First-principles data

r²SCAN+D3(BJ) gives Zr2IClBr4 (space group #8) (Cm atomic arrangement with 67% mixed pairs) (remark: doubtful) a mean electron mass of 1.52 m_e.

r²SCAN+SOC predicts that Cs2UO2Cl4 (space group #12) (+1.5% biaxial strain parallel to (010)) has a volume of 30.2 Å³/atom. Measurements on unstrained Cs2UO2Cl4 (C2/m) find a volume of 28.39 Å³/atom (20 K, diffraction).

r²SCAN gives FeIr3 (space group Pm-3m) a density of states within about 0.4 eV of the Fermi level of 0.933 states/eV per atom and a largest spin moment on one atom of 3.190 μB.

r²SCAN gives orthorhombic SrCuO2 (under 20 GPa) a volume of 12.2 Å³/atom.

r²SCAN predicts that Ag2Sn2SiGeSe8 (space group #5) (-3% biaxial (010) strain at constant perpendicular cell length) has a density of states within about 0.4 eV of the Fermi level of 0.358 states/eV per atom, an energy relative to the unstrained cell of 8.489 meV/atom and a mean in-plane stress, positive in tension of -1.652 GPa.

r²SCAN+SOC gives V2Re7 (space group #164) (-2.4% biaxial (0001) strain at constant perpendicular cell length) a density of states within about 0.2 eV of the Fermi level of 0.697 states/eV per atom, an energy relative to the unstrained cell of 44.83 meV/atom and a mean in-plane stress, positive in tension of -22.00 GPa.

r²SCAN predicts that TiNb3Ga4 (space group Pmm2) (+1% biaxial strain in the (001) plane) has a lattice constant a of 3.564 Å, a lattice constant b of 3.784 Å, a lattice constant c of 9.853 Å, a density of 7.567 g/cm³, a mean distance to the nearest neighbour of 2.549 Å and a shortest distance from Nb to its first shell of neighbours of 2.629 Å.

r²SCAN gives Hf4Pt2In5 (space group #10) (-2.25% biaxial (001) strain at constant perpendicular cell length) a density of states within about 0.4 eV of the Fermi level of 0.463 states/eV per atom, an energy relative to the unstrained cell of 16.50 meV/atom and a mean in-plane stress, positive in tension of -5.507 GPa.

r²SCAN gives MnPd8 (space group #139) a bulk modulus of 174 GPa.

PET-OMat-S (machine-learned potential) gives Zr2V3Cr (space group #166) an elastic constant C44 of 20.61 GPa, a Poisson's ratio (Hill average) of 0.397, a longitudinal speed of sound in a polycrystal of 5.039 km/s, a transverse speed of sound in a polycrystal of 2.084 km/s and an elastic Debye temperature of 277.4 K.

HSE gives Hf3Ge2 (space group #127) a volume of 18.8 Å³/atom.

r²SCAN gives Ca2CdPSb (space group Cmc21) (-0.5% uniaxial strain along [100]) a hole mass (harmonic mean over directions) of 0.438 m_e, an energy relative to the unstrained cell of 0.214 meV/atom and a uniaxial stress, positive in tension of -0.438 GPa.